Simulation summary

HfMnNi4 in #216 by DFT (r2SCAN) → volume 12.6 Å³/atom
GaSbO4 in P-421m by r²SCAN+rVV10 → volume 10.7 Å³/atom
BaNiO2 in #152 by r²SCAN+U → volume 16.6 Å³/atom; vs measured: BaNiO2 (Cmcm): volume 15.66 Å³/atom (diffraction)
Mg3Pt in P63/mmc by DFT (r2SCAN) → volume 18.9 Å³/atom; vs measured: volume 18.87 Å³/atom (diffraction)
Ca2HfN2 in #166 by r²SCAN+rVV10 → volume 16.8 Å³/atom
Cu4InGa11As8S8 in #115 by DFT (r2SCAN) → volume 21.0 Å³/atom
Ni8CrNb15O48 in #1 by r²SCAN+U → volume 11.2 Å³/atom
CrTi(BO3)2 in R-3 by r²SCAN+U → volume 9.1 Å³/atom
Cu4CoIn3Te8 in #81 by revTPSS → volume 28.6 Å³/atom
CsAlAs2SeS4 in #1 by DFT (r2SCAN) → volume 29.0 Å³/atom
SrTiO3 in R-3 by r²SCAN+U+rVV10 → volume 13.1 Å³/atom; vs measured: SrTiO3 (Pm-3m): volume 11.85 Å³/atom (diffraction)
Co2GaAl in #225 by DFT (r2SCAN) → volume 11.5 Å³/atom
Cu9Al in #51 by DFT (r2SCAN) → volume 11.7 Å³/atom
BaIr2Sb2 in C2/c by r²SCAN+rVV10 → volume 24.8 Å³/atom
BiCdO2I in P4mm by r²SCAN+D4 → volume 22.9 Å³/atom
Cs3ScAs2 in Ibam by DFT (r2SCAN) → volume 41.0 Å³/atom
purple plague (AuAl2) in Fm-3m by DFT (PBEsol) → volume 18.0 Å³/atom; vs measured: volume 18.00 Å³/atom (diffraction)
Ruddlesden–Popper LiLaTiO4 by DFT (r2SCAN) → volume 12.3 Å³/atom; vs measured: volume 12.28 Å³/atom (diffraction)
Ba12Pd23B in #156 by DFT (r2SCAN) → volume 21.8 Å³/atom
UB6O12 in #148 by r²SCAN+rVV10 → volume 11.2 Å³/atom
Li5Ta6Se12 in #8 by DFT (r2SCAN) → volume 19.6 Å³/atom
Cu11O3 in #15 by DFT (r2SCAN) → volume 12.2 Å³/atom
HgB4O7 in Pmn21 by DFT (r2SCAN) → volume 8.2 Å³/atom
Sr8Ti7GeO24 in #221 by DFT (r2SCAN) → volume 11.8 Å³/atom
KTlGa2S4 in C2/c by DFT (r2SCAN) → volume 25.1 Å³/atom
GdSn2TaV8O28 in #4 by DFT (r2SCAN) → volume 17.1 Å³/atom
CeTh7O16 in #12 by DFT (r2SCAN) → volume 14.5 Å³/atom
Sr6ZrO8 in #225 by PBE0 → volume 17.3 Å³/atom
Ni3BeB in #204 by DFT (r2SCAN) → volume 9.8 Å³/atom
Li3Nb4O12 in #1 by r²SCAN+rVV10 → volume 11.2 Å³/atom
AcGe3 in R-3m by DFT (r2SCAN) → volume 23.7 Å³/atom
thorium disulfide in #164 by r²SCAN+rVV10 → volume 29.8 Å³/atom; vs measured: ThS2 (Pnma): volume 22.29 Å³/atom (diffraction)